First-principles data

When the hydrogen interstitial in CrTaN₂ (No. 194) is calculated with DFT-r2SCAN, the binding energy of one added H atom is -0.98 eV, the volume that one added H atom takes up is 3.4 Å³ and the change of the cell's net moment with one H atom added is 0.00 μB. We ran DFT-r2SCAN on Li12Hg5CdSi6O24 (Pm) and found that its formation energy is -2.2 eV per atom. We ran DFT-HSE06 on plumbous oxide (PbO) (No. 15) and found that its calculated least direct gap is 3.33 eV, its density is 8.28 g/cm³ and its energy above competing phases is 36 meV/atom. In experiments on PbO (P4/nmm), the smallest direct gap is 2.84 eV (300 K, optical absorption). In experiments on PbO (litharge, tetragonal, P4/nmm), the density is 9.334 g/cm³ (X-ray). When the hydrogen interstitial in HgZnSeS (No. 160) is calculated with r2SCAN, against HSE06's band edges, the formation energy of interstitial H⁺ at the valence-band top is 0.26 eV. When K₃PdH₃ (No. 136) is calculated with DFT-HSE06, the calculated band gap is 2.5 eV. We ran DFT-r2SCAN on interstitial He in TiO2 (P21/m) and found that its binding energy of one added He atom is -0.62 eV, its volume that one added He atom takes up is 9.0 Å³ and its change of the cell's net moment with one He atom added is 0.00 μB. We ran DFT-r2SCAN on MgAs₂O₄ (No. 135) and found that its density is 4.03 g/cm³ and its cohesive energy is 4.51 eV/atom. When the neutral yttrium vacancy in Y₂CoOs₃Si₄ (No. 132) (Y-rich growth conditions) is calculated with DFT-r2SCAN, the formation energy is 5.1 eV. When Co₂TiSi (No. 194) is calculated with DFT-r2SCAN, the density is 6.50 g/cm³, the energy above competing phases is 191 meV/atom, the cohesive energy is 5.20 eV/atom and the states at Fermi level is 0.48 per eV per atom. We ran the study of a defect (r2SCAN, against HSE06's band edges, with one trapped carrier's self-interaction removed) on Ga on Ge's site in LiAgZnGeS4 (Pc) and found that its defect's formation energy in mid-gap, under the growth that favours it is 0.19 eV. We ran DFT-HSE06 on zinc-blende CdTe (F-43m) and found that its calculated band gap is 1.5 eV. In experiments on it, the band gap is 1.45 eV (298 K). We ran DFT-r2SCAN on TlNiTi₂S₆ (No. 162) and found that its formation energy is -1.0 eV per atom.